Simulation summary

Formula, Symmetry, Case, experiment, Method, Remark, Result
trigonal BiSrRbBr6, P312, -, -, DFT (r2SCAN), without LO-TO splitting, top optical phonon 157 cm-1
monoclinic As3AlN3Sb, Cm, -, -, PET-MAD-S 1.6 (machine-learned potential), -, lowest optical phonon at the zone centre (negative if imaginary) -215.8 cm⁻¹
tetragonal Nb2TiCN2, I4mm, -, -, DFT (r2SCAN), -, energy of formation -1.24 eV/atom
orthorhombic PdY, Cmcm, +1.2% strain applied along the [010] axis, -, MEAM (force field), -, volume 21.9 Å³/atom
tetragonal NbAlPb2O6, P4/mmm, -, -, DFT-PBEsol, doubtful, mean electron mass 0.41 m_e
baddeleyite-type HfO2, -, -, "a = 5.117, b = 5.175, c = 5.291 Å (on the paper's own axes), density 10.108 g/cm³ (monoclinic, baddeleyite type, 298 K, X-ray density)", DFT (r2SCAN), -, lattice constant a 5.093 Å; lattice constant b 5.159 Å; lattice constant c 5.269 Å; density 10.24 g/cm³; β of the conventional cell 99.48 °; longest distance from O to its first shell of neighbours 2.237 Å
trigonal LaNaTe2, P-3m1, -, -, PBEsol+D3(BJ)+SOC, -, hole mass (harmonic mean over directions) 0.407 m_e
ZrTiN, Cmmm, -, -, hybrid DFT (HSE06), -, calculated band gap 0.00 eV
rhombohedral CdCaO2, R-3m, -, -, DFT (r2SCAN), -, mean electron mass 0.31 m_e
SnGe3O6, R3, -, -, HLE16, -, mean electronic relative permittivity 3.690; long-wavelength refractive index (mean over directions) 1.921; birefringence (extraordinary less ordinary index) -0.149
monoclinic ordered MgS0.25Te0.75, Cm, +2% (001) biaxial strain, -, PET-OMAD-S (machine-learned potential), -, volume 30.7 Å³/atom
tetragonal Ca2KRbP2, P4mm, -, -, TASK, -, hole mass (harmonic mean over directions) 1.408 m_e